Compound & Space group & Case & Method & Remark & Result & expt. \\
\hline
CuLiS & P63/mmc & - & WC & - & formation energy -0.73 eV/atom & - \\
Ga3NP2 & C222 & - & PET-OMAD-S+D3(BJ) (machine-learned potential) & - & average volume per atom 16.4 Å³/atom & - \\
BeTe4Zn3 & P-43m & +1.5% biaxial strain in the (111) plane & PBEsol & without LO-TO splitting & highest-frequency Γ mode without LO–TO splitting 426 1/cm & - \\
rock-salt MgSe & Fm-3m & -2% biaxial strain in the (001) plane & r²SCAN & - & strain energy 7.884 meV/atom; mean in-plane stress σ∥ (positive = tensile) -3.220 GPa & - \\
TaNi5 & P-62m & - & EAM (force field) & - & wavenumber of the lowest-lying optical phonon at the Brillouin zone centre (negative if imaginary) 131.7 1/cm & - \\
nickel disilicide & Pnnm & on the lattice of PtSi2 & r²SCAN & without LO-TO splitting & highest-frequency Γ mode without LO–TO splitting 354 1/cm & - \\
YSc2Ga2N5 & R-3m & - & r²SCAN & doubtful & mean phonon thermal conductivity κph at a temperature of 300 K 4.946 W/m-K; lattice thermal conductivity parallel to c (300 K) 3.201 W/m-K; average lattice thermal conductivity of the isotopically pure crystal at 300 K 4.959 W/m-K & - \\
rock-salt ScN & Fm-3m & -1.5% biaxial strain in the (110) plane & LAK & - & average volume per atom 11.4 Å³/atom & unstrained ScN (Fm-3m): volume = 10.94 Å³/atom (diffraction) \\